## MoW$_2$ (Cmcm, no. 63), +1.6% isotropic strain within the (001) plane
DFT (r2SCAN) results
a-axis lattice constant: 3.213 Å
unit cell dimension b: 13.63 Å
unit-cell edge length c: 4.413 Å
density: 15.94 g cm⁻³
mean nearest-neighbour (NN) spacing: 2.729 Å
minimum first-shell coordination distance d$_{min}$ of Mo: 2.729 Å

## F$_6$In$_2$Ti (C2/m, no. 12)
DFT (PBEsol) results
a-axis lattice constant: 6.636 Å
unit cell dimension b: 7.482 Å
unit-cell edge length c: 6.629 Å
density: 4.251 g cm⁻³
mean nearest-neighbour (NN) spacing: 2.018 Å
lattice angle β of the conventional cell: 111.7 deg

## HfLaNO$_2$ (Pmma, no. 51), under an applied pressure of 2.5 GPa
DFT (r2SCAN) results
a-axis lattice constant: 5.898 Å
unit cell dimension b: 3.956 Å
unit-cell edge length c: 5.921 Å
density: 8.735 g cm⁻³
mean nearest-neighbour (NN) spacing: 2.142 Å
minimum Hf–neighbor distance d$_{min}$: 2.025 Å

## Ag$_{12}$CuIn$_3$ (P4/mmm, no. 123)
DFT (r2SCAN) results
a-axis lattice constant: 4.151 Å
unit-cell edge length c: 16.48 Å
density: 9.953 g cm⁻³
mean nearest-neighbour (NN) spacing: 2.886 Å

## PdPt$_7$Sn (Imm2, no. 44)
DFT (PBEsol) results
a-axis lattice constant: 3.970 Å
unit cell dimension b: 8.383 Å
unit-cell edge length c: 8.322 Å
density: 19.07 g cm⁻³
mean nearest-neighbour (NN) spacing: 2.767 Å

## ordered Ta$_{0.5}$Nb$_{0.5}$ (I4$_1$/amd, no. 141)
DFT (r2SCAN) results
a-axis lattice constant: 4.671 Å
unit-cell edge length c: 6.612 Å
density: 12.61 g cm⁻³
mean nearest-neighbour (NN) spacing: 2.861 Å

## CFSr (C2/m, no. 12)
hybrid DFT (HSE06) results
a-axis lattice constant: 7.225 Å
unit cell dimension b: 4.111 Å
unit-cell edge length c: 7.248 Å
density: 3.676 g cm⁻³
mean nearest-neighbour (NN) spacing: 2.087 Å
lattice angle β of the conventional cell: 95.40 deg

## BaCu$_4$P$_2$ (R$\bar{3}$m, no. 166), -3% isotropic strain within the (0001) plane
DFT (r2SCAN) results
a-axis lattice constant: 3.941 Å
unit-cell edge length c: 24.97 Å
density: 6.726 g cm⁻³
mean nearest-neighbour (NN) spacing: 2.451 Å
minimum first-shell coordination distance d$_{min}$ of P: 2.289 Å
distance from P to its farthest first-shell neighbor: 2.616 Å

## C$_6$H$_8$As$_2$ (P2$_1$/c, no. 14), under an applied pressure of 2 GPa
r2SCAN+D3(BJ) results
a-axis lattice constant: 5.080 Å
unit cell dimension b: 5.013 Å
unit-cell edge length c: 12.62 Å
density: 2.538 g cm⁻³
mean nearest-neighbour (NN) spacing: 1.224 Å
minimum first-shell coordination distance d$_{min}$ of H: 1.088 Å

## AgGa$_4$Zn$_5$ (R$\bar{3}$m, no. 166)
DFT (r2SCAN) results
a-axis lattice constant: 2.995 Å
unit-cell edge length c: 61.82 Å
density: 7.405 g cm⁻³
mean nearest-neighbour (NN) spacing: 2.684 Å

## Bi$_2$Ge$_3$Se$_6$ (R3m, no. 160), under an applied pressure of 1.5 GPa
r2SCAN+rVV10 results
a-axis lattice constant: 3.933 Å
unit-cell edge length c: 60.61 Å
density: 6.810 g cm⁻³
mean nearest-neighbour (NN) spacing: 2.730 Å
minimum first-shell coordination distance d$_{min}$ of Se: 2.598 Å
distance from Se to its farthest first-shell neighbor: 3.094 Å

## MoSe$_2$ (P$\bar{6}$m2, no. 187)
HSE06+D3 results
a-axis lattice constant: 3.262 Å
unit-cell edge length c: 7.139 Å
density: 6.409 g cm⁻³
mean nearest-neighbour (NN) spacing: 2.506 Å
minimum first-shell coordination distance d$_{min}$ of Se: 2.506 Å
distance from Se to its farthest first-shell neighbor: 2.506 Å
observed: MoSe2 (2H, P63/mmc): density = 6.9 g/cm³

## AgAuPd$_2$Sn$_4$ (P$\bar{3}$m1, no. 164)
DFT (r2SCAN) results
a-axis lattice constant: 4.182 Å
unit-cell edge length c: 11.31 Å
density: 9.617 g cm⁻³
mean nearest-neighbour (NN) spacing: 2.763 Å
minimum first-shell coordination distance d$_{min}$ of Sn: 2.730 Å
distance from Sn to its farthest first-shell neighbor: 2.869 Å

## B$_2$Ir$_3$Pu (P6/mmm, no. 191)
DFT (PBEsol) results
a-axis lattice constant: 5.618 Å
unit-cell edge length c: 2.893 Å
density: 17.69 g cm⁻³
mean nearest-neighbour (NN) spacing: 2.293 Å
minimum first-shell coordination distance d$_{min}$ of B: 2.173 Å
distance from B to its farthest first-shell neighbor: 2.173 Å

## weberite-type La$_3$NbO$_7$ (Pnma, no. 62), +1.2% isotropic strain within the (100) plane
DFT (r2SCAN) results
a-axis lattice constant: 7.694 Å
unit cell dimension b: 11.30 Å
unit-cell edge length c: 7.777 Å
density: 6.104 g cm⁻³
mean nearest-neighbour (NN) spacing: 2.168 Å
minimum first-shell coordination distance d$_{min}$ of O: 1.931 Å
observed: La3NbO7 (Pnma): a = 7.747, b = 11.149, c = 7.611 Å (diffraction, on the paper's own axes)

## Cs$_4$CuRbSb$_2$ (R$\bar{3}$m, no. 166), -1% [1$\bar{1}$00] uniaxial strain
hybrid DFT (HSE06) results
a-axis lattice constant: 6.445 Å
unit-cell edge length c: 29.70 Å
density: 4.271 g cm⁻³
mean nearest-neighbour (NN) spacing: 3.356 Å
minimum first-shell coordination distance d$_{min}$ of Sb: 2.520 Å
distance from Sb to its farthest first-shell neighbor: 2.520 Å

## Pb2SiO4 (Pnma), at 5 GPa
DFT (r2SCAN) results
a-axis lattice constant: 7.215 Å
unit cell dimension b: 5.479 Å
unit-cell edge length c: 10.01 Å
density: 8.500 g cm⁻³
mean nearest-neighbour (NN) spacing: 1.835 Å
minimum first-shell coordination distance d$_{min}$ of O: 1.621 Å
observed: Pb2SiO4 (P2/m) at ambient pressure: density = 7.6 g/cm³

## Sn$_2$Sr$_3$Zn$_2$ (Immm, no. 71), -1.5% isotropic strain within the (001) plane
DFT (r2SCAN) results
a-axis lattice constant: 4.532 Å
unit cell dimension b: 4.814 Å
unit-cell edge length c: 19.50 Å
density: 4.925 g cm⁻³
mean nearest-neighbour (NN) spacing: 2.929 Å
minimum first-shell coordination distance d$_{min}$ of Zn: 2.474 Å

## F$_5$GaZn (Immm, no. 71), -3% [100] uniaxial strain
hybrid DFT (HSE06) results
a-axis lattice constant: 3.600 Å
unit cell dimension b: 6.399 Å
unit-cell edge length c: 7.603 Å
density: 4.362 g cm⁻³
mean nearest-neighbour (NN) spacing: 1.875 Å
minimum first-shell coordination distance d$_{min}$ of F: 1.800 Å

## HfO$_4$V (C2/m, no. 12), +0.8% isotropic strain within the (001) plane
hybrid DFT (HSE06) results
a-axis lattice constant: 12.75 Å
unit cell dimension b: 3.884 Å
unit-cell edge length c: 6.592 Å
density: 6.248 g cm⁻³
mean nearest-neighbour (NN) spacing: 1.884 Å
minimum first-shell coordination distance d$_{min}$ of V: 1.662 Å

## half-Heusler BiHoNi
DFT (PBEsol) results
a-axis lattice constant: 6.398 Å
density: 10.97 g cm⁻³
mean nearest-neighbour (NN) spacing: 2.770 Å
observed: a = 6.391 Å (polycrystal, powder X-ray diffraction)

## CuLaO$_4$Ti (P4/nmm, no. 129), under an applied pressure of 9 GPa
DFT (r2SCAN) results
a-axis lattice constant: 3.713 Å
unit-cell edge length c: 12.00 Å
density: 6.310 g cm⁻³
mean nearest-neighbour (NN) spacing: 1.972 Å
mean first-shell distance ⟨R⟩ for the Cu site: 1.868 Å

## Co$_2$Ta (Fd$\bar{3}$m, no. 227), NM calculation
DFT (PBEsol) results
a-axis lattice constant: 6.636 Å
density: 13.59 g cm⁻³
mean nearest-neighbour (NN) spacing: 2.481 Å
observed: Co2Ta (α, MgZn2 type, P63/mmc): density = 12.73 g/cm³ (X-ray density, X-ray diffraction); Co2Ta (β, C15 Cu2Mg type, Fd-3m): a = 6.72 Å (high-temperature phase)

## MnRh3Ga2 (P-3m1), spins parallel
DFT (PBEsol) results
a-axis lattice constant: 4.229 Å
unit-cell edge length c: 5.189 Å
density: 10.40 g cm⁻³
mean nearest-neighbour (NN) spacing: 2.566 Å